Benchmark for In2P2O7 (P21/c)

Volume
- calculated, r2SCAN+rVV10: 14.37 Å³/atom
- calculated, r2SCAN: 14.68 Å³/atom
- experiment: 14.54 Å³/atom (diffraction)